- CsInI4 (space group I41): PBE volume 84 Å³ per atom; vs measured: CsInI4 (P21/c): volume = 47.41 Å³/atom (diffraction)